Simulation summary

Crystal  Symmetry  System  Method  Remark  Result  experimental value
AgGaSeS  No. 9  hole carriers  HSE06+SOC  -  peak thermoelectric power factor per relaxation time at room temperature 12 ×10¹⁰ W/(m K² s); peak thermoelectric power factor per relaxation time at 600 K 31 ×10¹⁰ W/(m K² s); peak thermoelectric power factor per relaxation time at 900 K 45 ×10¹⁰ W/(m K² s)  -
SrCaZnP2  No. 36  -  r2SCAN  -  root-mean-square displacement of strontium atoms along a at 298 K 0.094 Å; rms displacement of Sr along the b axis at 298 K 0.110 Å; u_rms of Sr along c at 298 K 0.093 Å; root-mean-square displacement of calcium atoms along a at 298 K 0.096 Å; rms displacement of Ca along the b axis at 298 K 0.104 Å; u_rms of Ca along c at 298 K 0.122 Å  -
Li2FeSiO4  Pmn21  -  r2SCAN+U  -  Li RMS displacement per axis at 0 K 0.078 Å; Fe RMS displacement per axis at 0 K 0.045 Å; Si RMS displacement per axis at 0 K 0.042 Å; O RMS displacement per axis at 0 K 0.055 Å  -
YInSe2  R3m  -  r2SCAN+rVV10  -  F_vib(50 K) 18 meV per atom; F_vib(100 K) 11 meV per atom; F_vib(200 K) -19 meV per atom; F_vib(298 K) -61 meV per atom; F_vib(600 K) -233 meV per atom; F_vib(1000 K) -521 meV per atom  -
Zn2InPN4  No. 31  -  r2SCAN  -  refractive index for polarisation parallel to the a-axis 2.355; refractive index nb (E ∥ b) 2.281; refractive index nc (E ∥ c) 2.347  -
CsGdZnSe3  No. 63  300 K  r2SCAN+rVV10  -  percentage ratio of third-order to harmonic forces under classical thermal sampling 21; four-phonon percentage of the total scattering rate of heat-carrying phonons 13; tunnelling contribution as a percentage of thermal conductivity 5  -
AgOF  No. 2  -  r2SCAN  -  shortest O–O bond length 1.24 Å; dNN(Ag–O) 2.32 Å; dNN(Ag–F) 2.37 Å  -
Ti5Ge4  Pnma  -  r2SCAN  -  root-mean-square displacement of titanium atoms along a at 298 K 0.070 Å; rms displacement of Ti along the b axis at 298 K 0.069 Å; u_rms of Ti along c at 298 K 0.068 Å; root-mean-square displacement of germanium atoms along a at 298 K 0.069 Å; rms displacement of Ge along the b axis at 298 K 0.069 Å; u_rms of Ge along c at 298 K 0.067 Å  -
orthorhombic perovskite calcium hafnium sulfide  -  -  r2SCAN  -  V/N 21.9 Å3/atom  -
NaAgMoO4  No. 62  -  r2SCAN  -  low-frequency dielectric constant 8.2  NaAgMoO4 (alloy, Fd-3m): static permittivity 7.9 (microwave permittivity)
Hf3PN6  No. 36  -  HSE06+SOC  -  intrinsic Seebeck coefficient along the c axis at room temperature 1 μV/K; intrinsic Seebeck coefficient along the c axis at 600 K 6 μV/K; intrinsic Seebeck coefficient along the c axis at 900 K 9 μV/K  -
CuInAl4Se8  No. 5  600 K  r2SCAN  -  lattice contribution to the thermal conductivity 2.5 W m⁻¹ K⁻¹; lattice thermal conductivity without isotope scattering 2.5 W m⁻¹ K⁻¹; lattice thermal conductivity at a grain size of 100 nm 1.5 W m⁻¹ K⁻¹; phonon thermal diffusivity Dph 1.5 mm²/s; heat capacity at constant volume (Cv) 1.63 MJ/(m³ K); heat-capacity-weighted mean anharmonic linewidth relative to frequency (%) 3.2  -
Dy2TiO5  Pnma  at 600 K  r2SCAN  -  median heat-carrier MFP 32 nm; median vg (heat carriers) 2.9 km/s; median τ of heat-carrying phonons 9.7 ps  -
MgMn5O8  No. 119  -  r2SCAN+U and HSE06  -  low-frequency dielectric constant 10.5  -
Hg2CdTe3  No. 9  -  r2SCAN+SOC  The undoped crystal's own electrons and holes change the coefficient by 10 μV/K or more up to 10¹⁹ per cm³ at 300 K, up to 10¹⁹ at 600 K and up to 10²⁰ at 900 K, and the second set's often at heavier doping and lower temperature too. Those values, of which some even have their sign reversed, hang on the gap, and on giving electrons and holes the same relaxation time. r2SCAN can close a real gap. HSE06 gives these bands a gap of 0.18 eV  intrinsic S at room temperature -67 μV/K; intrinsic S at 600 K -63 μV/K; intrinsic S at 900 K -57 μV/K  -
CoIn2GeO6  R3  -  r2SCAN+U  -  Co RMS displacement per axis at 0 K 0.040 Å; In RMS displacement per axis at 0 K 0.033 Å; Ge RMS displacement per axis at 0 K 0.033 Å; O RMS displacement per axis at 0 K 0.052 Å  -